| Formula | Symmetry | System | Theory | Remark | Result | observed |
|---|---|---|---|---|---|---|
| MgV2O6 | C2/m | -0.8% biaxial strain in the (010) plane | GGA-PBEsol | - | cell volume per atom 13.0 Å³/atom | unstrained MgV2O6 (C2/m): volume 11.28 Å³/atom (diffraction) |
| AgGaGeSe4 | I-4 | - | r2SCAN+D3(BJ) | - | calculated energy gap 1.66 eV | Ag0.5Ga0.5Ge0.5Se2 (alloy, I-42d): band gap 1.85 eV (optical absorption) |
| Ti3VAl2C2 | P3m1 | - | HSE | - | enthalpy of formation -0.80 eV atom⁻¹ | - |
| Ag$_{3}$Pt | Pm-3m | - | r²SCAN | - | wavenumber of the lowest-lying optical phonon at the Brillouin zone centre (negative if imaginary) 110.7 cm⁻¹ | - |
| Bi$_{2}$HfBaO$_{8}$ | C2/m | - | HLE17 | doubtful | average electron effective mass 0.41 m₀ | - |
| NiCoMg$_{4}$O$_{6}$ | C2/m | - | HSE03 | - | total magnetic moment per atom 0.42 μB per atom | - |
| ordered Mg$_{0.5}$Zn$_{0.5}$Zr$_{2}$ | P4/mmm | - | GGA-PBEsol | - | cell volume per atom 20.8 Å³/atom | - |
| Pb$_{4}$NiIr | P4/mmm | - | HSE | - | N(E) within ~0.2 eV of E$_{F}$ 0.387 states/eV per atom; Hill shear modulus 21.79 GPa; aggregate Young's modulus Y (VRH) 59.96 GPa; elastic stiffness coefficient c$_{11}$ 108.2 GPa; elastic stiffness coefficient c$_{12}$ 80.77 GPa; elastic stiffness coefficient c$_{13}$ 54.02 GPa | - |
| Au$_{2}$LaCaAs$_{2}$ | P-3m1 | - | LDA | - | enthalpy of formation -0.97 eV atom⁻¹ | - |
| ZnCdMg$_{2}$Te$_{4}$ | Cm | - | GGA-PBEsol | - | average ε$_{∞}$ 7.009; mean long-wavelength refractive index 2.647 | - |
| Tl$_{3}$Bi$_{3}$Se$_{2}$STe$_{3}$ | Cm | - | GGA-PBEsol | - | enthalpy of formation -0.34 eV atom⁻¹ | - |
| S | Cmcm | - | vdW-DF3-opt1 | - | cell volume per atom 23.0 Å³/atom | S (Fddd): volume 25.76 Å³/atom (298 K, diffraction) |
| Ga3PAsSb | C222 | - | r²SCAN | - | cell volume per atom 23.8 Å³/atom | - |
| Cu2InAlSeS3 | P1 | - | r²SCAN | - | cell volume per atom 20.5 Å³/atom | - |
| ScPdAs | Pnma | - | GGA-PBEsol | - | Hill shear modulus 65.19 GPa; aggregate Young's modulus Y (VRH) 168.8 GPa; max. Γ phonon freq. (computed cell) 268.4 cm⁻¹; VRH Poisson's ratio 0.295; polycrystalline P-wave velocity 5.447 km s⁻¹; polycrystalline transverse sound velocity 2.939 km s⁻¹ | - |
| Hf2Se | P63/mmc | - | optB88-vdW | - | cell volume per atom 21.2 Å³/atom | - |
| rutile TiO$_{2}$ | P4$_{2}$/mnm | - | GGA-PBEsol | - | Hill shear modulus 110.2 GPa; aggregate Young's modulus Y (VRH) 284.5 GPa; energy relative to anatase 19.85 meV atom⁻¹; VRH Poisson's ratio 0.291 | shear modulus 115 GPa (rutile, isotropic average), Young's modulus 290 GPa (rutile), Poisson's ratio 0.28 (rutile) |
| ReRb$_{2}$CsO$_{4}$ | I-4 | +0.8% isotropic strain within the (001) plane | HSE | - | calculated energy gap 3.30 eV | - |
| ScRb$_{3}$Br$_{6}$ | R-3 | - | SevenNet-0 (machine-learned potential) | - | enthalpy of formation -1.90 eV atom⁻¹ | - |
| Mn$_{3}$HgSTe$_{3}$ | Amm2 | - | GGA-PBEsol | not the ground state | N(E) within ~0.2 eV of E$_{F}$ 0.418 states/eV per atom; spin polarization around the Fermi energy -37.22 %; largest single-site spin moment (m$_{max}$) 4.317 μB | - |
| Nb$_{2}$BAs | P6$_{3}$/mmc | - | HISS | - | bulk modulus K 221 GPa | - |
| InPSSe$_{3}$ | P1 | - | SCAN | - | calculated direct band gap 2.334 eV | - |
| FeLiF$_{4}$ | Cmmm | +1.6% strain along the [100] axis, no transverse cell relaxation | r2SCANh | - | largest single-site spin moment (m$_{max}$) 4.199 μB; strain energy per atom 1.519 meV atom⁻¹; stress along the uniaxial loading direction (positive for tension) 2.787 GPa | - |
| Au$_{2}$Mg$_{2}$Ba | I4/mmm | - | r²SCAN | - | cell volume per atom 25.2 Å³/atom | - |